HSE06 hybrid DFT run on Mg2Pb2SSe3 (P3m1) finished: computed lowest direct band-gap energy E_dir = 2.287 eV
r2SCAN+rVV10 run on H2S2Sr (P-3m1) finished: computed lowest direct band-gap energy E_dir = 4.179 eV
DD-PBE0 run on C6H18N8O6Se2 (P-1) finished: computed lowest direct band-gap energy E_dir = 5.282 eV
DD-r2SCANH run on NbO7Y3 (Pnma) finished: computed lowest direct band-gap energy E_dir = 5.196 eV
RS-DDH run on RbCaRhF6 (F-43m) finished: computed lowest direct band-gap energy E_dir = 6.864 eV
M06 run on CaZrSeO6 (P312) finished: computed lowest direct band-gap energy E_dir = 4.890 eV
HSE06 hybrid DFT run on SSeTi (I212121), +2% axial strain in the [010] direction finished: computed lowest direct band-gap energy E_dir = 2.217 eV
HSE06 hybrid DFT run on Ga2N7Sc3Y2 (R3m) finished: computed lowest direct band-gap energy E_dir = 2.123 eV
r2SCAN+D3(BJ) run on AgC6F5 (Cmcm), +1.12% [001]/[100] shear strain (remark: doubtful: the k-points may have missed a band edge, or a crossing of bands) finished: computed lowest direct band-gap energy E_dir = 3.688 eV
SCAN0 run on Ba6O8Sn (Fm-3m), (001) biaxial strain, ε∥ = +3%, ε⊥ = 0 finished: computed lowest direct band-gap energy E_dir = 3.575 eV
HSE06 hybrid DFT run on ClIn (Fm-3m) finished: computed lowest direct band-gap energy E_dir = 2.194 eV
DFT-LDA run on Mg3SeTe5Zn3 (P3m1) finished: computed lowest direct band-gap energy E_dir = 1.011 eV
TM run on cubic BaO3Zr (Pm-3m), -3% equibiaxial strain in (110) finished: computed lowest direct band-gap energy E_dir = 3.261 eV; vs experiment: unstrained BaO3Zr (cubic perovskite, Pm-3m): smallest direct gap 4.86 eV (UV-visible transmittance)
HSE06 hybrid DFT run on PbSiN2 (I-42d) finished: computed lowest direct band-gap energy E_dir = 1.607 eV
DFT (PBEsol) run on Ga2O5Si (Pnma) finished: computed lowest direct band-gap energy E_dir = 3.446 eV
r2SCAN+SOC run on Br3TlYb (Pm-3m), lattice parameters set to CsYbBr3 values (remark: 4f levels left out) finished: computed lowest direct band-gap energy E_dir = 3.652 eV
BLYP run on S3Se3Sn2Zn4 (Cm) finished: computed lowest direct band-gap energy E_dir = 1.524 eV
HSE06+D3(BJ) run on C6H9N3S2 (P21), -3% equibiaxial strain in (001) (remark: doubtful: the cell isn't fully relaxed) finished: computed lowest direct band-gap energy E_dir = 2.654 eV, direction-averaged hole mass mh (harmonic mean) = 2.199 m₀, strain-induced change in total energy = 1.201 meV per atom, average in-plane normal stress (+ tensile, − compressive) = -0.631 GPa
AM05 run on C6H3Cl2NO2 (P21/m), at 4 GPa finished: computed lowest direct band-gap energy E_dir = 1.999 eV
PBE0@PBE run on A-La2O3, +1% equibiaxial strain in (11-20) finished: computed lowest direct band-gap energy E_dir = 6.547 eV; vs experiment: La2O3 (C-form, Ia-3): optical gap 5.6 eV (film, onset of strong absorption, UV absorption edge)
HSE06 hybrid DFT run on AgC2KN2 (R-3m), -2% axial strain in the [1-100] direction finished: computed lowest direct band-gap energy E_dir = 4.722 eV
HSE06 hybrid DFT run on CsN2V (Fd-3m) finished: computed lowest direct band-gap energy E_dir = 1.279 eV
DD-RSH-CAM run on Ca2O8SnTi2 (C2/m) finished: computed lowest direct band-gap energy E_dir = 6.637 eV
r2SCAN+rVV10 run on C10H10Br2N2Pd (C2/m), -3% equibiaxial strain in (100) finished: computed lowest direct band-gap energy E_dir = 2.405 eV
B3LYP run on Ag3F7Ti (Cm) finished: computed lowest direct band-gap energy E_dir = 3.457 eV
HSE06 hybrid DFT run on Cd3STe4Zn2 (Cm), 3 GPa finished: computed lowest direct band-gap energy E_dir = 1.772 eV, direction-averaged hole mass mh (harmonic mean) = 0.265 m₀
GW (G₀W₀@PBE) run on AsS2SeTl3 (Cm) finished: computed lowest direct band-gap energy E_dir = 1.445 eV
DFT-LDA run on C8H20AuF6N4P (C2/m), 4 GPa (remark: doubtful: the k-points may have missed a band edge, or a crossing of bands) finished: computed lowest direct band-gap energy E_dir = 3.322 eV
revM11 run on Ba3Pd4SrTe4 (C2), -0.75% equibiaxial strain in (010) finished: computed lowest direct band-gap energy E_dir = 5.264 eV
HSE06 hybrid DFT run on Au2Ba2SeTe2 (C2/m) finished: computed lowest direct band-gap energy E_dir = 1.499 eV
HSE06 hybrid DFT run on CdSeTe2Zn2 (P3m1), uniaxial ε_[11-20] = +1.5%, ε⊥ = 0 finished: computed lowest direct band-gap energy E_dir = 0.991 eV, strain-induced change in total energy = 0.823 meV per atom, σ_uniaxial (tensile > 0) = 1.091 GPa
DFT-LDA run on C4S6 (P21/c), -3% equibiaxial strain in (010) finished: computed lowest direct band-gap energy E_dir = 1.658 eV